With MACE-MPA-0 (machine-learned potential), we obtain for cubic perovskite SnSrO3 (at p = 7.5 GPa) a V/N of 13.2 Å³ per atom. When SnSrO3 (Pnma) at ambient pressure is measured, the volume is 13.13 Å³/atom (diffraction). Calculations on Ga7N4P3 (R3m) with PBEsol yield a V/N of 14.8 Å³ per atom. Calculations on Sb (Pm-3m) with PBEsol yield a V/N of 28.7 Å³ per atom. Experimentally, it has a volume of 31.55 Å³/atom (diffraction). Calculations on SnTiBa2O6 (P4/mmm) (biaxially strained by -1.5% in the (001) plane) with PBEsol yield a V/N of 13.1 Å³ per atom. With PBEsol, we obtain for ordered Cd0.5Zn0.5S (P-4m2) (ε_[110] = -1%, uniaxial) a V/N of 21.6 Å³ per atom. With r2SCAN, we obtain for RhK2F6 (P-3m1) a V/N of 14.5 Å³ per atom. With PET-OMAD-S (machine-learned potential), we obtain for orthorhombic CuSrO2 a V/N of 14.0 Å³ per atom. With PBEsol, we obtain for HfSn3O8 (C222) a V/N of 13.8 Å³ per atom. With rigid-ion Morse (force field), we obtain for MgSiO3 (Pbcn) (biaxially strained by -2.4% in the (001) plane) a V/N of 10.6 Å³ per atom. Experiment gives unstrained MgSiO3 (Pbcn) a volume of 10.76 Å³/atom (298 K, diffraction). Calculations on NaMgF3 (Pnma) (+2.25% biaxial strain in the (001) plane) with PBEsol yield a V/N of 11.6 Å³ per atom. Measurements on unstrained NaMgF3 (Pnma) find a volume of 11.29 Å³/atom (diffraction). Calculations on Al2GaScN4 (Cm) with SevenNet-l3i5 (machine-learned potential) yield a V/N of 11.9 Å³ per atom. Calculations on ThBiTe (P4/nmm) with PBEsol yield a V/N of 30.1 Å³ per atom. With PET-MAD-S 1.6 (machine-learned potential), we obtain for wurtzite ZnSe (biaxially strained by +1% in the (0001) plane) a V/N of 23.1 Å³ per atom. Measurements on unstrained ZnSe (P63mc) find a volume of 22.39 Å³/atom (diffraction). Calculations on ordered Ga0.5Al0.5N (P4/mmm) (biaxially strained by +1.6% in the (001) plane) with SevenNet-0 (machine-learned potential) yield a V/N of 9.1 Å³ per atom. With PET-OMAD-S (machine-learned potential), we obtain for HfTi3Si4 (Pm) (+1.5% biaxial strain in the (001) plane) a V/N of 15.4 Å³ per atom. Calculations on AlInO3 (Imma) (biaxially strained by +1% in the (010) plane) with PBE yield a V/N of 10.4 Å³ per atom.